Simulation summary

formula & space group & system & functional & remark & result & measured \\
\hline
Zn8PdPt & P4/m & - & r²SCAN+SOC & - & density of states within about 0.2 eV of the Fermi level 0.199 states/eV per atom & - \\
rhombohedral In$_{3}$Ga$_{2}$N$_{4}$As & R3m & +0.75% uniaxial strain along [0001] & DFT (PBEsol) & - & density of states within about 0.2 eV of the Fermi level 0.035 states/eV per atom; energy relative to the unstrained cell 0.555 meV/atom; uniaxial stress, positive in tension 1.502 GPa & - \\
cubic Ti$_{2}$NbCu & Fm$\bar{3}$m & - & r²SCAN+SOC & - & formation energy 0.03 eV/atom & - \\
TiNi2 & Cmcm & +1% uniaxial strain along [010] & SevenNet-0 (machine-learned potential) & - & volume 12.3 Å³/atom & - \\
monoclinic SOBr$_{2}$ & P2$_{1}$/m & - & rVV10 & - & bulk modulus 12 GPa & - \\
MgNi2Al & P4/mmm & - & r2SCAN meta-GGA & - & volume 12.7 Å³/atom & - \\
orthorhombic ZrIrCu & Cmcm & at 20 GPa & r2SCAN meta-GGA & - & density of states within about 0.2 eV of the Fermi level 0.524 states/eV per atom & - \\
tetragonal Ca$_{2}$Cu & I4/mmm & - & r2SCAN meta-GGA & doubtful & density of states within about 0.2 eV of the Fermi level 0.845 states/eV per atom & - \\
tetragonal SnAgIn & P4/nmm & - & r2SCAN meta-GGA & - & density 8.191 g/cm³; mean distance to the nearest neighbour 3.021 Å; lattice constant a 3.572 Å; lattice constant c 10.85 Å; mean distance from the Sn site to its 10 nearest neighbours 3.362 Å & - \\
Y2FeZnO6 & R-3 & on the lattice of La2FeZnO6 & mBEEF & - & magnetic moment 0.30 μB/atom & - \\
orthorhombic MgCu$_{2}$O$_{3}$ & Pmmn & - & DFT-LDA & - & density of states within about 0.4 eV of the Fermi level 0.353 states/eV per atom & - \\
tetragonal MgGa$_{2}$SnN$_{4}$ & I$\bar{4}$2m & - & TASK & - & electron effective mass 0.19 m_e & - \\
ScAlN2 & Pmc21 & - & PET-MAD-S 1.6 (machine-learned potential) & doubtful: it relaxed to a cell whose proportions differ from the given one's by over 8% & volume 12.2 Å³/atom & - \\
trigonal La$_{2}$Ag$_{2}$SiAl & P3m1 & - & optB88-vdW & doubtful: it includes the strain energy of another functional's geometry & formation energy -0.43 eV/atom & - \\
tetragonal MgHgSn$_{2}$As$_{4}$ & I$\bar{4}$ & - & r2SCAN meta-GGA & - & formation energy -0.23 eV/atom & - \\
Pb2Ge3C & Imm2 & - & r2SCAN meta-GGA & - & volume 24.1 Å³/atom & - \\
Pb2HfSnO6 & R3 & - & DFT (PBEsol) & - & static dielectric constant 13.9 & - \\
zinc-blende gallium(III) arsenide & F$\bar{4}$3m & - & DFT (PBEsol) & - & volume 22.7 Å³/atom & volume 22.59 Å³/atom (diffraction) \\
monoclinic BaCaSn$_{2}$Te$_{4}$ & P2/m & - & DFT (PBEsol) & doubtful & static dielectric constant 39.3 & - \\
PdNi2Ga & P4/mmm & - & MACE-MPA-0 (machine-learned potential) & - & lowest optical phonon at the zone centre (negative if imaginary) 114.6 cm⁻¹ & - \\
tetragonal Ag$_{2}$ZnSnS$_{4}$ (AZTS) & I$\bar{4}$2m & +1% biaxial strain in the (110) plane & DFT-LDA & - & lowest optical phonon at the zone centre (negative if imaginary) 47.93 cm⁻¹ & - \\
Cr2AlGaS6 & Cm & - & HSE06 hybrid DFT & - & largest spin moment on one atom 2.977 μB & - \\
rhombohedral Ga$_{4}$AlP$_{2}$As$_{3}$ & R3m & +1.5% biaxial strain in the (0001) plane & DFT (PBEsol) & - & calculated band gap 0.83 eV & - \\
ilmenite-type MgGeO3 & R-3 & - & MACE-MPA-0 (machine-learned potential) & - & volume 10.1 Å³/atom & volume 9.67 Å³/atom (diffraction) \\